PW91 run on NiRuAl2 (P4/mmm) finished: electronic DOS in a window of about ±0.2 eV centered on the Fermi energy = 0.357 states/eV per atom, avg. Fermi velocity vF = 5.237 10⁵ m/s
PBE+U run on Ni3Sb2O7 (Cmc21, No. 36) finished: magnetic moment = 0.0 μ_B/atom
RPBE+D3 run on CdCuO2 (P3m1, No. 156), +1.6% [0001] uniaxial strain finished: magnetic moment = 0.2 μ_B/atom
r²SCAN run on KYSn2O6 (Amm2, No. 38) finished: hole effective mass (harmonic mean over directions) = 1.627 mₑ
PBEsol run on AlOCl, 2D slab, at the lattice parameters of FeOCl finished: mean NN distance = 2.042 Å, distance between the outermost atomic planes = 4.936 Å, Al-site bond length averaged over the 2 nearest neighbours = 1.905 Å
MACE-MPA-0 (machine-learned potential) run on NiAs-type NiBi (P63/mmc) (remark: without LO-TO splitting) finished: ω_max(Γ) = 184 cm^-1
HSE06@PBE run on CaCd2P2 (P-3m1, No. 164), ε_biax = +1% in the (0001) plane finished: calculated bandgap = 1.6 eV [lab value: unstrained CaCd2P2 (P-3m1): band gap = 1.58 eV (powder, photoluminescence)]
r²SCAN run on Ba4NiNbO8 (Cmmm, No. 65) finished: magnetic moment = 0.1 μ_B/atom
EAM (force field) run on TiTaW2Mo4 (P4/mmm, No. 123), ε_biax = +0.75% in the (001) plane finished: V/N = 16 Å³ per atom
LAK run on AgH4BiO4 (P2/m) (remark: doubtful: it includes the strain energy of another functional's geometry) finished: formation enthalpy = -1.0 eV per atom
PBEsol run on Lu4PdGe8 (Pmm2, No. 25) finished: first-shell Pd bond distance (max.) = 2.517 Å
PET-MAD-S 1.6 (machine-learned potential) run on AgCu5Sn2 (Pm, No. 6), ε_biax = +1% in the (010) plane finished: E_strain = 1.285 meV/atom, average in-plane stress (tensile positive) = 1.293 GPa
vdW-DF-C09 run on Na4AsBr (I4/mmm, No. 139) finished: softest optical mode frequency at q = 0 (negative if unstable) = 53.05 cm^-1
PBE run on Sc5CoSb3 (P63/mcm, No. 193) finished: near-EF spin polarization = 4.13 %
PBEsol run on LiCrF3 (P213, No. 198) finished: ρ_calc = 3.484 g/cm3, mean NN distance = 1.971 Å, a-axis length = 6.046 Å, Cr-site bond length averaged over the 6 nearest neighbours = 2.077 Å
PET-OMat-S (machine-learned potential) run on hexagonal TaB2, at the lattice parameters of MoB2 finished: modulus of rigidity (Hill average) = 190.5 GPa, Hill-averaged Young's modulus = 473.8 GPa, stiffness matrix element C11 = 619.2 GPa, stiffness matrix element C12 = 93.81 GPa, stiffness matrix element C13 = 253.5 GPa, stiffness matrix element C33 = 355.5 GPa [lab value: unstrained TaB2 (P6/mmm): shear modulus = 228 GPa (powder), Young's modulus = 551 GPa]